Compound	Symmetry	Case	Method	Remark	Calculated band gap Eg [eV]	measured
BiSbSe4Sn	R3m	-2% [0001] uniaxial strain	revTPSS	-	0.00	-
cubic spinel CdIn2O4	-	(001) in-plane biaxial strain of +0.75%	PBEsol	-	0.96	-
CGePb2	Cm	-	PBE	-	0.00	-
ordered Ge0.375Si0.625	Amm2	-1.6% [010] uniaxial strain	HSE06@PBE	-	0.85	-
Fe5Pt3	P4mm	at p = 12 GPa	r2SCAN	-	0.00	-
PtSTe	F-43m	-	PBE	-	0.66	-
ordered W0.25Mo0.75S2	P-6m2	-	r²SCAN+rVV10	-	0.86	-
SbSe5Ta	Pm	-	PBE+D3(BJ)	-	0.00	-
CdNbO7VZn	P1	ε_biax = -3% in the (001) plane, all other strains zero	r²SCAN+rVV10	-	3.26	-
IMgS2Sc	I-4m2	(001) in-plane biaxial strain of -0.75%	PBE0	-	3.86	-
AlO3Sc	R3c	ε_biax = +3% in the (0001) plane, all other strains zero	TASK	-	5.55	-
GeCuPF	P4/mmm	-	LDA	-	0.00	-
ordered Sn0.25Ge0.625Si0.125	R3m	ε_biax = -3% in the (0001) plane, all other strains zero	SCAN	-	0.00	-
HfPtSe4	C2/m	(100) in-plane biaxial strain of +2%	LDA	-	0.00	-
ordered Sc0.25Ga0.25Al0.5N	P-42m	at p = 15 GPa	HSE06	-	4.43	-
CuNi2Sn	P3m1	(0001) in-plane biaxial strain of -4.5%	r2SCAN	-	0.00	-
BiSbTe3	-	2D slab	PBEsol	-	0.76	-
CoIrCl6	-	sheet, +0.75% biaxial strain in its plane	HSE03	-	2.20	-
ordered GaP0.2As0.8	R3m	(0001) in-plane biaxial strain of +2%	PBEsol	-	0.16	GaP0.2As0.8 (alloy, F-43m): band gap = 1.67 eV (polycrystal, 1e+17 carriers per cm³, 300 K, direct, electroreflectance)
alpha-Hg2MoO4	C2/c	+2.4% [001] uniaxial strain	LDA	-	1.48	-
Ga2Ge2Te5	P-3m1	at p = 3 GPa	r2SCAN	-	0.00	-
B2 AgMg	Pm-3m	+3% uniaxial deformation along [110], cell otherwise fixed	PBE	-	0.00	unstrained AgMg (Pm-3m): band gap = 0 eV (metallic, no gap)
defect chalcopyrite CdIn2Te4	I-4	+1.6% uniaxial deformation along [001], cell otherwise fixed	LDA	-	0.73	unstrained CdIn2Te4 (I-4): band gap = 1.26 eV
O3PbZr	Pm-3m	at p = 20 GPa	HSEsol	-	3.38	-
FeNi2Zn	Pmmm	-	PBE	-	0.00	-
Sn4SeS3	Pm-3m	-	PBEsol	-	0.00	SnS0.75Se0.25 (alloy, orthorhombic, Pnma): smallest direct gap = 1.2 eV (film, UV-Vis transmission)
hexagonal LiO	P63/mmc	+1% uniaxial strain along [11-20]	HSE06@PBE	-	4.42	unstrained LiO (P63/mmc): optical gap = 3.0 eV (powder, 295 K, UV/Vis diffuse reflectance)
PdSr	Cmcm	at the lattice parameters of SrPb	r2SCAN	-	0.00	-
AlAs2Ga2Sb	P3m1	-	r2SCAN	doubtful: the gap is so narrow that the bands may be crossed or inverted	0.11	-
Li2O3Se	Cc	-	r2SCAN	-	4.08	-
MoReS3Se	P3m1	ε_biax = +3% in the (0001) plane, all other strains zero	PBE+D3(BJ)	-	0.00	-
cubic AsGa	-	-	GW (G0W0@LDA)	-	0.98	band gap = 1.43 eV (sphalerite, at Γ)